Calculated properties

compound	space group	case	lab value	functional	result
γ-MgH$_{2}$	Pbcn	biaxial ε$_{∥}$ = -2%, (001) plane	MgH2 (Pbcn): a = 4.521, b = 5.438, c = 4.934 Å (295 K, powder diffraction, on the paper's own axes); unstrained MgH2 (P42/mnm): density 1.44 g/cm³	DFT-PBE	a 4.406 Å; lattice parameter b 5.324 Å; unit-cell parameter c 4.972 Å; mass density 1.499 g cm⁻³; nearest-neighbor distance averaged over all atoms 1.894 Å; min. Mg–1NN distance 1.894 Å
W2S3Te	Imm2	+1.6% biaxial strain in the (010) plane	-	PBE+D3(BJ)	a 3.286 Å; lattice parameter b 25.67 Å; unit-cell parameter c 5.648 Å; mass density 8.244 g cm⁻³; nearest-neighbor distance averaged over all atoms 2.468 Å; min. S–1NN distance 2.402 Å